Formula & Symmetry & Case & Method & Remark & Result & experiment \\
\hline
hexagonal AuBi & No. 194 & - & HISS+SOC & - & electronic density of states near the Fermi level (within about 0.2 eV) 0.322 states/eV per atom & - \\
tetragonal Pd$_2$AuIn & No. 123 & - & DFT-LDA & - & electronic density of states near the Fermi level (within about 0.2 eV) 0.170 states/eV per atom; ⟨v$_F$⟩ 6.552 10⁵ m/s & - \\
tetragonal TmMn$_2$Ge$_2$ & No. 139 & ε$_{biax}$ = +3% in the (110) plane, all other strains zero & rMS-RPBEl & - & electronic density of states near the Fermi level (within about 0.2 eV) 1.339 states/eV per atom; spin polarization P close to the Fermi level -77.34 %; maximum local spin moment 2.495 μB & unstrained TmMn2Ge2 (I4/mmm): ordered moment = 6.63 μB (polycrystal, for Tm, 2 K, neutron powder diffraction) \\
TiPtSe2Te2 & P3m1 & - & r2SCAN+D3(BJ) & - & electronic density of states near the Fermi level (within about 0.2 eV) 0.292 states/eV per atom & - \\
orthorhombic Co$_2$Pd$_6$Ni & No. 69 & (001) in-plane biaxial strain of +0.75% & DFT (r2SCAN) & - & electronic density of states near the Fermi level (within about 0.2 eV) 0.785 states/eV per atom; spin polarization P close to the Fermi level -58.25 %; maximum local spin moment 2.243 μB; energy relative to the unstrained structure 0.836 meV/atom; mean in-plane stress σ$_∥$ (positive = tensile) 1.315 GPa & - \\
hexagonal MnNi$_5$ & No. 189 & ε$_{biax}$ = -2.25% in the (0001) plane, all other strains zero & HSE12s & - & electronic density of states near the Fermi level (within about 0.2 eV) 0.360 states/eV per atom; spin polarization P close to the Fermi level -33.39 %; maximum local spin moment 4.204 μB & - \\
tetragonal Co$_8$Ge & No. 139 & - & DFT (PBEsol) & - & electronic density of states near the Fermi level (within about 0.2 eV) 1.016 states/eV per atom; spin polarization P close to the Fermi level -54.38 %; maximum local spin moment 1.473 μB & - \\
CoMn3 & P4/nmm & - & PBEsol+SOC & doubtful: the run may have ended in a false, metastable or unconverged electronic or spin state & electronic density of states near the Fermi level (within about 0.2 eV) 1.462 states/eV per atom; maximum local spin moment 0.003 μB & - \\
orthorhombic IrCo$_2$PtSi$_4$ & No. 47 & - & DFT (PBEsol) & - & electronic density of states near the Fermi level (within about 0.2 eV) 0.577 states/eV per atom; spin polarization P close to the Fermi level -6.04 %; maximum local spin moment 0.457 μB & - \\
monoclinic RhCuZn$_4$ & No. 12 & - & r2SCAN+SOC & - & electronic density of states near the Fermi level (within about 0.2 eV) 0.323 states/eV per atom & - \\
trigonal Y$_3$NiCd$_2$ & No. 164 & same cell size and shape as Y$_3$PtCd$_2$ & TM & - & electronic density of states near the Fermi level (within about 0.2 eV) 0.699 states/eV per atom & - \\
monoclinic Ti$_2$NbCrC$_3$ & No. 8 & - & DFT (r2SCAN) & doubtful: a missing or small moment may come from starting with too little spin, or none & electronic density of states near the Fermi level (within about 0.2 eV) 0.500 states/eV per atom & - \\
W2SeTe3 & Pm & +2.25% biaxial strain in the (001) plane & revTPSS & - & electronic density of states near the Fermi level (within about 0.2 eV) 0.234 states/eV per atom & - \\
cubic HfFe$_4$Ag & No. 216 & - & DFT (PBEsol) & - & electronic density of states near the Fermi level (within about 0.2 eV) 1.083 states/eV per atom; spin polarization P close to the Fermi level -27.36 %; G$_{Hill}$ 97.66 GPa; VRH Young's modulus 246.4 GPa; stiffness matrix element C11 276.8 GPa; stiffness matrix element C12 119.8 GPa & - \\
NaVS2 & R3m & - & DFT-LDA & not the ground state & electronic density of states near the Fermi level (within about 0.2 eV) 1.034 states/eV per atom; ⟨v$_F$⟩ 0.890 10⁵ m/s; spin polarization P close to the Fermi level 97.94 %; maximum local spin moment 2.135 μB & - \\
MnRh2Pt6 & C2/m & - & DFT (r2SCAN) & not the ground state & electronic density of states near the Fermi level (within about 0.2 eV) 1.163 states/eV per atom; spin polarization P close to the Fermi level 20.35 %; maximum local spin moment 4.055 μB & - \\
L10 AuCu & - & - & DFT (PBEsol) & - & electronic density of states near the Fermi level (within about 0.2 eV) 0.304 states/eV per atom; ⟨v$_F$⟩ 10.87 10⁵ m/s & - \\
orthorhombic Hg$_2$Mg$_2$STe$_3$ & No. 47 & - & DFT (PBEsol) & - & electronic density of states near the Fermi level (within about 0.2 eV) 0.252 states/eV per atom & - \\
trigonal TiPt$_2$Se$_3$Te$_3$ & No. 156 & same cell size and shape as HfPt$_2$Se$_3$Te$_3$ & r2SCAN+D3(BJ) & - & electronic density of states near the Fermi level (within about 0.2 eV) 0.256 states/eV per atom; G$_{Hill}$ 23.85 GPa; VRH Young's modulus 57.78 GPa; stiffness matrix element C11 125.9 GPa; stiffness matrix element C12 34.37 GPa; stiffness matrix element C13 17.51 GPa & - \\
luzonite Cu$_3$AsS$_4$ & - & at 6 GPa & DFT (PBEsol) & - & electronic density of states near the Fermi level (within about 0.2 eV) 0.099 states/eV per atom & - \\
orthorhombic LaRuC$_2$ & No. 63 & - & DFT (r2SCAN) & - & electronic density of states near the Fermi level (within about 0.2 eV) 0.518 states/eV per atom & - \\
tetragonal WPd$_3$Cu$_2$ & No. 123 & - & HSE03 & - & electronic density of states near the Fermi level (within about 0.2 eV) 0.437 states/eV per atom & - \\
rhombohedral Sc$_2$InO & No. 166 & - & DFT-LDA & - & electronic density of states near the Fermi level (within about 0.2 eV) 0.316 states/eV per atom; ⟨v$_F$⟩ 4.855 10⁵ m/s & - \\
TaV2 & Cmmm & -0.8% uniaxial strain along [100] & DFT (r2SCAN) & - & electronic density of states near the Fermi level (within about 0.2 eV) 1.493 states/eV per atom; energy relative to the unstrained structure 0.297 meV/atom; tension-positive uniaxial stress -1.063 GPa & - \\